- CaPdCl6 (R-3m), on the lattice of SrPdCl6: HSE06+D3 (remark: doubtful: it relaxed to a cell whose proportions differ from the given one's by over 8%) calculated minimum direct band gap 2.062 eV
- triclinic PdO2F2 (P-1), (100) biaxial strain, ε = +0.8%: HSE06+D3(BJ) calculated minimum direct band gap 2.163 eV
- Cd2Hg3ZnTe6 (Cm), at 4 GPa: DFT-HSE06 calculated minimum direct band gap 0.914 eV
- tetragonal Ba5Hf4S13 (I4/mmm): DFT-HSE06 calculated minimum direct band gap 1.750 eV
- monoclinic InAl2NAsP (Pm): DFT-HSE06 calculated minimum direct band gap 0.323 eV
- Cs2KYBr6 (Fm-3m), +2.4% biaxial strain in the (001) plane: GLLB-SC calculated minimum direct band gap 7.671 eV
- triclinic C12H10As2Te2 (P1): HSE06+D3 calculated minimum direct band gap 1.817 eV, hole effective mass (harmonic mean over directions) 0.887 m0
- cubic NaBaZnSb (F-43m), in the NaBaHgSb lattice: DD-RSH-CAM calculated minimum direct band gap 1.040 eV
- α-B (R-3m), +2.4% biaxial strain in the (11-20) plane, other dimensions held: DFT-HSE06 calculated minimum direct band gap 2.565 eV, hole effective mass (harmonic mean over directions) 0.285 m0, total energy per atom referenced to zero strain 14.61 meV atom⁻¹, mean in-plane normal stress in the tension-positive convention 13.20 GPa; vs measured: B (amorphous): smallest direct gap = 2.08 eV (298 K, onset of direct absorption, tentative assignment, 0.37 um film, optical absorption); unstrained B (β-rhombohedral, R-3m): hole mass = 1.8 m_e
- NaBe4As3 (P4/mmm): sX-LDA calculated minimum direct band gap 1.317 eV
- monoclinic Bi3SbO2S4 (Cm), under 6 GPa: DFT-HSE06 calculated minimum direct band gap 1.645 eV
- monoclinic Bi6S2Te7 (C2/m), biaxially strained by -4.5% in the (100) plane, cell otherwise fixed: GW (G0W0@r2SCAN) calculated minimum direct band gap 0.509 eV
- monoclinic SiSSe (P2_1/c), [001] axis strained uniaxially by -2%: LC-ωPBE calculated minimum direct band gap 8.907 eV, median energy of optical transitions 13.04 eV
- tetragonal Ag2PbSiO4 (I-4), under 8 GPa: PBE0 calculated minimum direct band gap 3.330 eV
- triclinic C38H40Cl6N6O2S2 (P-1), under 1 GPa: DFT (LDA) (remark: doubtful: the cell isn't fully relaxed) calculated minimum direct band gap 0.529 eV
- C2H8IN (C2/m): mTASK calculated minimum direct band gap 8.177 eV
- Pb3ZnSe3Te (Pm): evGW@r2SCAN calculated minimum direct band gap 1.907 eV
- CdBi2S4 (R-3m), +1.5% uniaxial strain along [1-100]: r2SCAN+rVV10 calculated minimum direct band gap 1.155 eV
- monoclinic SnS2O8 (C2/m): DFT (LDA) calculated minimum direct band gap 2.557 eV
- ferruccite (NaBF4) (Cmcm), +2.4% uniaxial strain along [001]: HSE06@PBE calculated minimum direct band gap 10.51 eV
- cubic Cs2AgRhCl6 (Fm-3m): AM05 calculated minimum direct band gap 0.389 eV
- CsCl-type MgO: DFT-HSE06 calculated minimum direct band gap 5.354 eV; vs measured: MgO (rock-salt, Fm-3m): band gap = 7.8 eV (approximate)
- rhombohedral CS2 (R-3c), under 1 GPa: HSE06+D3 calculated minimum direct band gap 3.895 eV, median energy of optical transitions 5.300 eV
- rock-salt YN (Fm-3m): PBE0 calculated minimum direct band gap 2.218 eV; vs measured: smallest direct gap = 1.45 eV (powder, optical absorption edge)